Task: estimate the r2SCAN result for the monoclinic CoSn2(10-1) surface (C2/m).
Answer: specific surface energy 0.97 J/m^2

Task: estimate the RPA on RPBE's orbitals, for r2SCAN's lowest face result for YAg2 (I4/mmm).
Answer: E_surf (RPA) 1.25 J/m^2

Q: What does G0W0 with spin-orbit coupling give for tetragonal Sr2CaWO6 (I4/m)?
A: The calculated E_gap is 5.10 eV.
In experiments on Sr2CaWO6 (double perovskite, P21/c), the band gap is 3.51 eV (powder, optical gap quoted from earlier work).

Task: estimate the r2SCAN+rVV10 result for Sc2TeS (R-3m).
Answer: ρ_calc 4.92 g cm⁻³, crystal binding energy relative to isolated atoms 5.24 eV per atom and density of states at the Fermi energy 0.389 per eV per atom

Q: What does r2SCAN+rVV10 give for a neutral Sr vacancy in Sr8Bi5I (I-4)?
A: The net moment change per monovacancy (ΔM_vac) is 0.00 μB.

Task: estimate the r2SCAN result for V2Cr2C3 (Cmcm).
Answer: ρ_calc 6.12 g cm⁻³, energy relative to competing phases 81 meV/atom, crystal binding energy relative to isolated atoms 5.86 eV per atom and density of states at the Fermi energy 0.53 per eV per atom

Q: What does r2SCAN give for the tetragonal Fe5Ni3(112) surface (P4/mmm)?
A: The Ead (intact H2O, r2SCAN) is -0.60 eV.

Q: What does r2SCAN give for K2MgWO2(AsO4)2 (P1)?
A: The ρ_calc is 4.07 g cm⁻³, the energy relative to competing phases is -11 meV/atom and the crystal binding energy relative to isolated atoms is 4.91 eV per atom.

Task: estimate the r2SCAN result for tetragonal Cu3Al (P4/nmm).
Answer: E_form -0.04 eV per atom
Experimentally, Cu3Al (phase not stated) has a formation enthalpy of -16.8 kcal/mol (298 K).

Q: What does r2SCAN give for the orthorhombic EuAu2Hg(010) surface (Cmcm)?
A: The vacuum work function is 3.25 eV.

Task: estimate the r2SCAN result for cubic HfTi3N4 (Pm-3m).
Answer: average volume per atom 10.1 Å³/atom

Task: estimate the r2SCAN result for the (102) surface of Pt5Be3 (P4/mmm).
Answer: specific surface energy 2.00 J/m^2

Q: What does r2SCAN give for the cubic Be32Se31I(110) surface (P-43m)?
A: The specific surface energy is 0.50 J/m^2.

Q: What does r2SCAN+rVV10 give for Pb15SbSe16 (Im-3m)?
A: The E_form is -0.62 eV per atom.

Task: estimate the r2SCAN result for tetragonal CaLaScSi2 (P4/mbm).
Answer: bulk modulus 64 GPa

Task: estimate the r2SCAN result for tetragonal LiSr2Ga7 (P-4m2).
Answer: E_form -0.48 eV per atom

Task: estimate the r2SCAN result for orthorhombic Ni3Rh2 (Immm).
Answer: E_form 0.02 eV per atom

Q: What does r2SCAN give for the hexagonal Co6Si2B(11-21) surface (P-62m)?
A: The specific surface energy is 2.25 J/m^2.

Q: What does r2SCAN give for MgPd6Al8 (R-3)?
A: The ρ_calc is 6.03 g cm⁻³, the energy relative to competing phases is 17 meV/atom, the crystal binding energy relative to isolated atoms is 4.45 eV per atom and the density of states at the Fermi energy is 0.24 per eV per atom.

Q: What does HSE06 give for monoclinic LuVO4 (C2/m)?
A: The ε(0) is 10.8.

Task: estimate the r2SCAN result for a neutral Ti vacancy in Ti4NiAl11 (P4mm).
Answer: net moment change per monovacancy (ΔM_vac) 1.64 μB

Q: What does r2SCAN+rVV10 give for the tetragonal Cu2GaAlS4(110) surface (I-4)?
A: The specific surface energy is 0.75 J/m^2.

Q: What does r2SCAN+rVV10 give for Ag3Au2 (C2/m)?
A: The average volume per atom is 17.0 Å³/atom.

Q: What does G0W0 from r2SCAN give for PrTaO4 (P21/c) (remark: 4f levels left out)?
A: The calculated fundamental band gap from G₀W₀ is 5.59 eV.